Simulation summary

formula & symmetry & case & measured & theory & remark & result \\
\hline
ordered CdS0.5Se0.5 & R3m, no. 160 & (0001) biaxial strain, ε = -3% & - & Stillinger-Weber (force field) & - & volume per atom 25 A^3/atom \\
CaTaNb2O6 & Cm & on the lattice of BaTaNb2O6 & - & PBE & doubtful: a control may not isolate what it is meant to, or may not be quite as described & electronic density of states near the Fermi level (within about 0.2 eV) 0.303 states/eV per atom \\
TiSi2O6 & C2 & +1.6% biaxial strain in the (001) plane & - & PET-MAD-S 1.6+D3(BJ) (machine-learned potential) & - & strain-induced change in total energy 1.314 meV atom⁻¹; average in-plane normal stress (+ tensile, − compressive) 0.871 GPa \\
Ag2BaGeS4 & I-42m, no. 121 & (001) biaxial strain, ε = +2% & - & PBEsol & - & out-of-plane strain ε⊥ for the (001) orientation -2.800 % \\
Te-I & - & (0001) biaxial strain, ε = +1.6% & unstrained Te (hexagonal, P3121): band gap = 0.33 eV & r²SCAN & - & calculated band gap 0.4 eV \\
MnS & P6_3/mmc, no. 194 & P = 5 GPa & - & PBEsol & - & net magnetic moment μ 0.0 Bohr magnetons per atom \\
ClCo2N & P3m1, no. 156 & - & - & rSCAN & - & net magnetic moment μ 0.8 Bohr magnetons per atom \\
4H-CSi & - & initialized in form 2 of P63mc & band gap = 3.23 eV (4H, 300 K) & PBE & - & calculated band gap 2.3 eV \\
S2Se2VW & P3m1, no. 156 & - & - & PBE+D3(BJ) & - & volumetric mass density 6.955 g/cc; mean nearest-neighbour distance 2.420 Å; lattice parameter along the a axis 3.216 Å; unit cell dimension c 12.18 Å; V-site bond length averaged over the 6 nearest neighbours 2.414 Å \\
chalcostibite-type CuSbSe2 & - & - & - & PBE & - & volume per atom 25 A^3/atom \\
AgCoCuSn & F-43m, no. 216 & P = 5 GPa & - & PBEsol & - & electronic density of states near the Fermi level (within about 0.2 eV) 0.709 states/eV per atom; average Fermi velocity 4.703 10⁵ m/s \\
CdTe3Zn2 & C222_1, no. 20 & - & - & revPBE+D3 & - & incompressibility 47 GPa \\
AsN4ScY2 & Pmm2, no. 25 & P = 8 GPa & - & PBE & - & volume per atom 13 A^3/atom \\
1T-PtTe2 & - & - & - & PBE+D3(BJ) & - & electronic density of states near the Fermi level (within about 0.2 eV) 0.422 states/eV per atom; average Fermi velocity 5.999 10⁵ m/s \\
F12Li2TiW & R-3m, no. 166 & (0001) biaxial strain, ε = +1.5% & - & PBE+D3(BJ) & - & strain-induced change in total energy 0.548 meV atom⁻¹; average in-plane normal stress (+ tensile, − compressive) 0.829 GPa \\
ZrSi2GeO8 & P-1 & - & - & PBEsol & - & electron band mass 0.54 m₀ \\
Pb2GaNbO6 & Amm2 & - & - & MACE-MPA-0 (machine-learned potential) & - & wavenumber of the lowest-lying optical phonon at the Brillouin zone centre (negative if imaginary) 44.85 cm-1 \\
Br3Cs2Ge2I3 & Pmmm, no. 47 & - & - & PBE & - & distance from bromine to the furthest atom in its first coordination sphere 2.934 Å \\
Ge2Th3 & P4/mbm, no. 127 & (001)-plane biaxial strain: -2.25%, cell clamped out of plane & - & r²SCAN & - & mean nearest-neighbour distance 2.897 Å; shortest center-to-vertex distance in the Th coordination polyhedron 3.055 Å; distance from thorium to the furthest atom in its first coordination sphere 3.548 Å \\
stannite Cu2CdSiTe4 & I-42m & +0.8% uniaxial strain along [110] & - & PET-OMAD-S (machine-learned potential) & - & volume per atom 28 A^3/atom \\
Si5Ge3 & P-43m & - & - & PET-OMat-S (machine-learned potential) & - & volume per atom 22 A^3/atom \\
SeTe3WZr & P3m1, no. 156 & - & - & rev-vdW-DF2 & - & volume per atom 27 A^3/atom \\
Ba2O6PbTi & P4/mmm, no. 123 & - & - & PBEsol & doubtful: it includes the strain energy of another functional's geometry & formation energy from the elements -2.5 eV/atom \\
Al4SSeTe2 & P3m1, no. 156 & - & - & PBEsol+D3 & - & reciprocal of the direction-averaged inverse hole effective mass 0.372 m₀ \\
CaO & - & - & volume = 13.91 Å³/atom (diffraction) & r²SCAN & - & volume per atom 14 A^3/atom \\
Al2CoIr & P4/mmm, no. 123 & uniaxially strained by +2% along [110] & - & PBEsol & - & volume per atom 12 A^3/atom \\
ordered In0.5Al0.5N & Pmn2_1, no. 31 & - & In0.5Al0.5N (alloy, wurtzite, P63mc): optical gap = 2.56 eV (film, sputtered on sapphire, degenerate n-type 10^20-10^21 cm-3, Burstein-Moss shifted) & r2SCAN+D4 & - & calculated band gap 1.5 eV \\
Na6Sn2Zn & C2/m, no. 12 & (010) biaxial strain, ε = -2.4% & - & PBE+D3(BJ) & - & calculated band gap 0.0 eV \\
B1 InN & - & - & InN (P63mc): formation enthalpy = -4.8 kcal/mol, or -0.104 eV/atom (298 K) & rev-vdW-DF2 & - & formation energy from the elements 0.2 eV/atom \\
As2Ga4InSb3 & I-4m2, no. 119 & (001)-plane biaxial strain: +2.4%, cell clamped out of plane & - & PBEsol & - & average in-plane normal stress (+ tensile, − compressive) 2.627 GPa \\
WC-type CTa & - & - & CTa (Fm-3m): bulk modulus = 330 GPa & PET-OMat-S (machine-learned potential) & - & incompressibility 274 GPa \\
MgS & P63mc & - & - & HSE06@PBE & - & calculated direct gap Eg,dir 4.488 eV \\